Simulation summary

Q: What does r2SCAN give for Ruddlesden-Popper Ba2ZrO4 (space group I4/mmm) (+2% uniaxial strain along [001])?
A: The volume is 17.1 Å³ per atom.
When unstrained Ba2ZrO4 (I4/mmm) is measured, the volume is 17.16 Å³/atom (diffraction).

Q: What does r2SCAN give for Hf<sub>2</sub>Ta<sub>3</sub>Sb<sub>4</sub> (space group Cm, No. 8)?
A: The density of states within about 0.2 eV of the Fermi level is 0.552 states/eV per atom.

Task: estimate the HISS result for HfZrB4 (space group P6/mmm).
Answer: density of states within about 0.2 eV of the Fermi level 0.088 states/eV per atom

Q: What does HISS give for Ti3GaN2 (space group P63/mmc) (at 2.5 GPa)?
A: The volume is 11.3 Å³ per atom.

Task: estimate the HSE06+D3 result for C10H5F5Fe (space group P21/m).
Answer: theoretical smallest direct gap 4.754 eV

Task: estimate the PBEsol result for Zn2Si (space group Fm-3m).
Answer: energy of formation 0.11 eV per atom

Task: estimate the MACE-MPA-0 (machine-learned potential) result for TiVB<sub>6</sub> (space group Cm, No. 8) (remark: without LO-TO splitting).
Answer: top optical phonon 821 cm⁻¹

Task: estimate the PBEsol result for IrCo5 (space group C2/m).
Answer: volume 11.1 Å³ per atom